DFT results

compound & space group & case & method & remark & result & experiment \\
\hline
tetragonal Li$_2$CdSiSe$_4$ & #82 & -2.4% [100] uniaxial strain & vdW-DF-cx & - & cell volume per atom 24.2 Å^3/atom & - \\
monoclinic SrTiO$_3$ & #11 & +1.5% [001] uniaxial strain & PET-MAD-S 1.6+D3(BJ) (machine-learned potential) & - & cell volume per atom 16.3 Å^3/atom & unstrained SrTiO3 (Pm-3m): volume = 11.85 Å³/atom (diffraction) \\
tetragonal ordered Mg$_{0.5}$Cd$_{0.25}$Zn$_{0.25}$Se & #115 & under biaxial strain of +2% in the (110) plane & r2SCANh & - & theoretical lowest direct band-gap energy E$_{dir}$ 2.632 eV & - \\
orthorhombic CdAsP & #24 & - & DFT-r2SCAN & - & theoretical E$_g$ 0.82 eV & - \\
CaCdSi & F-43m & - & DFT-PBEsol & - & cell volume per atom 23.9 Å^3/atom & - \\
GaAl3PAs3 & Cm & -0.5% biaxial strain in the (010) plane & DFT-HSE06 & - & theoretical E$_g$ 2.09 eV & - \\
monoclinic ordered Sc$_{0.5}$In$_{0.25}$Al$_{0.25}$N & #8 & - & DFT-PBEsol & - & transverse acoustic velocity v$_T$ in polycrystalline form 4.921 km/s; Debye temperature from elastic constants 734.3 K & - \\
tetragonal Zr$_2$N$_2$O & #139 & - & DFT-r2SCAN & without LO-TO splitting & highest optical phonon frequency at Γ 753 cm-1 & - \\
FrBiN2 & No. 227 & - & LDA+SOC & without LO-TO splitting & highest optical phonon frequency at Γ 797 cm-1 & - \\
V$_2$CP MAX phase & - & - & DFT-HSE06 & - & ΔE$_f$ -0.85 eV atom⁻¹ & - \\
ZrNi4Ag & F-43m & +2.4% biaxial strain in the (001) plane & MVS & - & D(E) averaged from about 0.2 eV below to about 0.2 eV above E$_F$ 0.700 states/eV per atom & - \\
cubic NaLiSe & #216 & - & WC & - & cell volume per atom 22.3 Å^3/atom & - \\
rhombohedral BaGa & #166 & - & DFT-PBEsol & without LO-TO splitting & highest optical phonon frequency at Γ 213 cm-1 & - \\
K3F2Cl & P-3m1 & - & MS1 & - & ΔE$_f$ -2.48 eV atom⁻¹ & - \\
monoclinic CuAgHgSnSe$_2$Te$_2$ & #5 & under biaxial strain of +1.6% in the (010) plane & DFT-r2SCAN & - & unit cell dimension a 8.886 Å; lattice constant b 11.77 Å; cell length c 6.290 Å; crystallographic density D$_x$ 6.380 g/cm³; mean nearest-neighbour distance 2.561 Å; shortest center-to-vertex distance in the Sn coordination polyhedron 2.609 Å & - \\
monoclinic ordered ZrS$_{1.5}$Se$_{0.5}$ & #6 & - & rev-vdW-DF2 & - & hole effective mass (harmonic mean over directions) 0.416 m_e & - \\